| Formula | Symmetry | Case | Functional | Remark | Result | observed |
|---|---|---|---|---|---|---|
| Ni4PtCo | C2/m, no. 12 | - | OFR2 | doubtful: it includes the strain energy of another functional's geometry | heat of formation 0.0 eV per atom | - |
| AgCaAs2 | P4/nmm, no. 129 | - | HSE | doubtful: it relaxed to a cell whose proportions differ from the given one's by over 8% | heat of formation -0.5 eV per atom | - |
| La2Sb | I4/mmm | +3.6% biaxial strain in the (001) plane | PET-OMat-S (machine-learned potential) | - | strain energy per atom 18.69 meV/atom; ⟨σ∥⟩ (tension positive) 2.390 GPa | - |
| VRh8 | I4/mmm | - | GFN1-xTB (tight binding) | - | V/N 13 Å³/atom | - |
| LaPdAl | Pnma | - | GGA-PBEsol | - | lowest zone-centre optic mode frequency (negative when imaginary) 51.10 cm^-1 | - |
| SnF4 | C2/c, no. 15 | at 4 GPa | r²SCAN+D3(BJ) | - | lowest zone-centre optic mode frequency (negative when imaginary) 124.0 cm^-1 | - |
| H-type La2Si2O7 | P-1 | +1.5% uniaxial strain along [010] | GGA-PBEsol | - | lowest zone-centre optic mode frequency (negative when imaginary) 45.02 cm^-1; ⟨ε∞⟩ 3.738; long-wavelength refractive index n∞ averaged over polarisation directions 1.933 | unstrained La2Si2O7 (phase not stated): refractive index 1.752 (at 589 nm, least principal value) |
| CoGeO3 | Cmcm, no. 63 | in the unit cell of MnGeO3 | HSE | - | largest local spin magnetic moment μ_spin 2.723 μB | unstrained CoGeO3 (C2/c): ordered moment 2.86 μB (single crystal, for Co, 3 K, single-crystal neutron diffraction) |
| Cu3Ti4 | I4/mmm, no. 139 | - | EAM (force field) | without LO-TO splitting | ω_max(Γ) 275 cm^-1 | - |
| AsFCl2 | Cm, no. 8 | at 4 GPa | HSE06+D3(BJ) | - | electron effective mass m* 0.66 m_e | - |
| Cu2InYTe4 | P2/m, no. 10 | - | M08-HX | - | theoretical minimum direct band gap 2.813 eV; optical transition energy (median) 6.292 eV | - |
| MnHgF6 | C2/m, no. 12 | - | r²SCAN+rVV10 | doubtful | electron effective mass m* 2.22 m_e | - |
| Ga2ZnAsPO7 | R3, no. 146 | - | SevenNet-0+D3(BJ) (machine-learned potential) | - | V/N 14 Å³/atom | - |
| Ge3SeTe2 | P3m1 | - | vdW-DF-C09 | - | compression modulus 54 GPa | - |
| MnGe2 | P4/mmm | no spin | TM | doubtful: it includes the strain energy of another functional's geometry | total energy relative to the ferromagnetically initialized calculation 75.92 meV per Mn atom | - |
| güggenite (Cu2MgO3) | - | - | GGA-PBEsol | - | density of states within about 0.4 eV of the Fermi energy 0.357 states/eV per atom | - |
| AsO2 | Im-3m, no. 229 | - | TASK | - | reflectivity at 589 nm 50.52 %; optical constant n at 589 nm 2.323; extinction coefficient k at 589 nm 2.781; optical constant n at 193 nm 2.132; extinction coefficient k at 193 nm 0.434 | - |
| TlLa2NaSe3S | C2/m, no. 12 | C2/m-type order, 42% pairs of dissimilar atoms | HSE | - | energy relative to the Pm ordering 5.616 meV/atom | - |
| NbRu6Si5 | Cmmm | - | r²SCAN | - | heat of formation -0.6 eV per atom | - |
| thiourea (CH4N2S) | Pnma, no. 62 | at 2 GPa | PET-OMat-S+D3(BJ) (machine-learned potential) | - | V/N 9 Å³/atom | CH4N2S (Pnma) at ambient pressure: volume 11.27 Å³/atom (diffraction) |
| AgNaBeSiSe4 | C2, no. 5 | - | GGA-PBEsol | - | heat of formation -0.5 eV per atom | - |
| H8NC3Cl | P21/c | -1.2% uniaxial strain along [010] | GGA-PBEsol | - | static dielectric constant κ 4 | - |
| Sn4In2CuAu | P3m1, no. 156 | - | revTPSS | doubtful | density of states within about 0.2 eV of the Fermi energy 0.384 states/eV per atom | - |
| Zn2N | P42/mnm, no. 136 | - | RPA@r²SCAN | - | heat of formation 0.3 eV per atom | - |